Computed values

1. Heusler TiCo₂Ge: PBEsol total magnetic moment per atom 0.49 μB per atom [lab value: net moment 0.497 μB/atom (roughly, at 2 K, by SQUID magnetometry, on a polycrystal)]